[r²SCAN] h-WO3 (#191): lattice parameter along the a axis = 7.381 angstrom, cell length c = 3.797 angstrom, D_calc = 6.446 g cm⁻³, average nearest-neighbor distance = 1.900 angstrom, mean nearest-neighbour (NN) distance of tungsten for a coordination number of 6 = 1.900 angstrom; vs lab value: a = 7.298, c = 3.899 Å (diffraction); WO3 (P21/c): density = 7.16 g/cm³ (specific gravity)
[HSE03] rutile (TiO2): calculated lowest direct band-gap energy E_dir = 3.144 eV; vs lab value: smallest direct gap = 3.2 eV (rutile)
[PBEsol] Ca2Pt3O8 (R-3m), neutral Cu interstitial, 26-atom cell, from the pure elements (remark: doubtful: it includes the strain energy of another functional's geometry): defect formation enthalpy ΔH_f = 1.70 eV
[LDA] MoSeTe (#160): E_f = -0.42 eV atom⁻¹
[PBE] Mo2WVSi8 (#119), neutral Si vacancy defect (Va_Si) (next to 2 Mo, 5 Si, 2 V and 1 W), supercell of 24 atoms: electronic density of states near the Fermi level (within about 0.4 eV) = 0.457 states/eV per atom
[revPBE] CoTiZrSi2 (#119): electronic density of states near the Fermi level (within about 0.4 eV) = 0.817 states/eV per atom, spin polarization around the Fermi energy = 24.62 %, highest spin moment of any atom = 0.700 Bohr magnetons
[HSE06] AlAs, (10-10) film, thickness ~14 Å, P replacing the outermost As atoms: valence band maximum below the vacuum level = 5.94 eV
[PBE] orthorhombic BaCl2 (#62), (010) facet, 9.4 Å thick: specific surface energy = 0.22 J m⁻²
[PBEsol] KCrO2 (C2/m), neutral H interstitial, 32-atom cell: net spin magnetisation per cell = 1 Bohr magnetons, highest spin moment of any atom = 3.617 Bohr magnetons
[LDA] ZnCd2MgO4 (#156), (11-20) facet, 6.8 Å thick (remark: doubtful: it includes the strain energy of another functional's geometry): specific surface energy = 1.16 J m⁻²
[PET-MAD-S 1.6+D3(BJ) (machine-learned potential)] In5As4Sb (#119), (100) facet, 4.4 Å thick: specific surface energy = 0.57 J m⁻²
[r²SCAN] Ta2Nb2CN3 (P3m1), (11-20) surface, 6.0 Å film: electronic density of states near the Fermi level (within about 0.2 eV) = 0.515 states/eV per atom
[PBEsol] Ir2TiWO8 (#71), (001) facet, 9.8 Å thick: work function = 5.20 eV
[PBEsol] ScLi6Na (#166), (10-10) facet, 4.3 Å thick: work function = 2.82 eV
[HSE06@PBE] AlGaIn2O6 (#187): calculated largest gap near E_F = 3.471 eV, calculated HOMO-LUMO gap = 3.471 eV
[SevenNet-0 (machine-learned potential)] ZrHfSr2O6 (#87): ω_max(Γ) of the simulation cell = 785.4 cm-1